Within MACE-MPA-0 (machine-learned potential), thortveitite-type In2Si2O7 is found to have an average volume per atom of 12.4 Å³/atom. Measurements on In2Si2O7 (C2/m) find a volume of 11.89 Å³/atom (300 K, diffraction).

LiInSeTe (space group I212121) was studied in MACE-MPA-0 (machine-learned potential), where its average volume per atom equals 30.1 Å³/atom.

Within GGA-PBEsol, Ge3HfO8 (space group Immm) is found to have an average volume per atom of 10.2 Å³/atom.

Within Tersoff (force field), SiGe (space group Pmma) (+0.5% biaxial strain in the (001) plane) is found to have an average volume per atom of 21.4 Å³/atom.